[r²SCAN] wurtzite zinc selenide, -4.5% (10-10) biaxial strain: c-axis lattice parameter = 6.276 Å, crystal density = 5.554 g cm⁻³, mean distance to the closest neighbouring atom = 2.400 Å, minimum first-shell distance around Se = 2.400 Å, first-shell Se bond distance (max.) = 2.441 Å, εzz (z normal to the (10-10) plane) = 3.978 % [experimental value: unstrained ZnSe (wurtzite, P63mc): a = 3.996, c = 6.55 Å, density 5.26 g/cm³ (300 K)]
[r²SCAN] Ag5Al [P4/mmm, #123], uniaxial strain ∥ [100]: -1.5%: c-axis lattice parameter = 12.03 Å, crystal density = 9.310 g cm⁻³, mean distance to the closest neighbouring atom = 2.821 Å, minimum first-shell distance around Ag = 2.772 Å, first-shell Ag bond distance (max.) = 2.934 Å, average transverse strain = 0.526 %
[r²SCAN] Pb4SiGe3 [Pmm2, #25] (remark: doubtful: two programs disagree under PBEsol): c-axis lattice parameter = 15.96 Å
[r²SCAN] Au2HgGeTe4 [I-42m, #121], uniaxial strain ∥ [100]: -1%: c-axis lattice parameter = 12.46 Å, crystal density = 7.727 g cm⁻³, mean distance to the closest neighbouring atom = 2.698 Å, minimum first-shell distance around Te = 2.655 Å, first-shell Te bond distance (max.) = 2.876 Å, average transverse strain = 0.421 %
[HSE06] BaAgSeF [P4/nmm], +1% uniaxial strain along [100]: c-axis lattice parameter = 9.461 Å, crystal density = 6.268 g cm⁻³, mean distance to the closest neighbouring atom = 2.710 Å, minimum first-shell distance around Ba = 2.648 Å, first-shell Ba bond distance (max.) = 2.663 Å, average transverse strain = -0.312 %
[HSE06] KCu3O2 [P-3m1, #164] (remark: doubtful: two programs disagree under PBEsol): c-axis lattice parameter = 5.067 Å, average distance from the K site to its 18 nearest neighbors = 3.543 Å
[r²SCAN] La3Zn2Ga [P4/mmm, #123], -0.75% (100) biaxial strain: c-axis lattice parameter = 11.35 Å, crystal density = 6.458 g cm⁻³, mean distance to the closest neighbouring atom = 3.237 Å, minimum first-shell distance around La = 3.224 Å, first-shell La bond distance (max.) = 3.279 Å, εzz (z normal to the (100) plane) = 0.870 %
[r²SCAN] LaTaNbPt2 [I-4m2, #119] (remark: doubtful): c-axis lattice parameter = 11.65 Å
[r²SCAN] PtPd3Mn4 [I4/mmm, #139], uniaxial strain ∥ [100]: -1.2%: c-axis lattice parameter = 14.30 Å, crystal density = 10.31 g cm⁻³, mean distance to the closest neighbouring atom = 2.695 Å, minimum first-shell distance around Mn = 2.695 Å, first-shell Mn bond distance (max.) = 2.876 Å, average transverse strain = 0.396 %
[r²SCAN] Mn3Fe5 [R32, #155] (remark: doubtful: two programs disagree under PBEsol): c-axis lattice parameter = 7.804 Å
[r²SCAN] LiAgRuH6 [P-6m2] (remark: doubtful): c-axis lattice parameter = 4.846 Å
[r²SCAN] HgZn3STe3 [P3m1, #156], +0.8% (10-10) biaxial strain: c-axis lattice parameter = 14.23 Å, crystal density = 5.995 g cm⁻³, mean distance to the closest neighbouring atom = 2.566 Å, minimum first-shell distance around S = 2.340 Å, first-shell S bond distance (max.) = 2.557 Å, εzz (z normal to the (10-10) plane) = -0.739 %
[r²SCAN] InAlP2 [P-4m2, #115], +3% (100) biaxial strain: c-axis lattice parameter = 11.74 Å, crystal density = 3.526 g cm⁻³, mean distance to the closest neighbouring atom = 2.469 Å, minimum first-shell distance around In = 2.552 Å, first-shell In bond distance (max.) = 2.588 Å, εzz (z normal to the (100) plane) = -1.710 %
[HSE06] chalcopyrite CuBSe2, -3% (100) biaxial strain: c-axis lattice parameter = 9.291 Å, crystal density = 5.869 g cm⁻³, mean distance to the closest neighbouring atom = 2.138 Å, minimum first-shell distance around Se = 2.048 Å, first-shell Se bond distance (max.) = 2.068 Å, εzz (z normal to the (100) plane) = 2.901 %
[HSE06+D3] SiSSe [C2/m, #12], under an applied pressure of 4 GPa (remark: doubtful: two programs disagree under rVV10): c-axis lattice parameter = 5.265 Å
[r²SCAN] ilmenite-type ZnSnO3 [R-3] (remark: doubtful: two programs disagree under PBEsol): c-axis lattice parameter = 14.06 Å [experimental value: a = 5.284, c = 14.091 Å (powder, X-ray diffraction)]